Computed values

r2SCAN+U predicts that Mn2Na7Cl8F3 (R-3m, no. 166) has a net moment of 0.00 μB/atom.

In the lab, NaO2 (Pnnm) shows a volume of 13.53 Å³/atom (diffraction). r2SCAN+rVV10 predicts that marcasite NaO2 has a volume of 12.8 Å³/atom.

r2SCAN gives VW3C3 (P3m1) a net moment of 0.00 μB/atom.

r2SCAN gives MnK4O3I2 (P21/m, no. 11) a net moment of 0.00 μB/atom.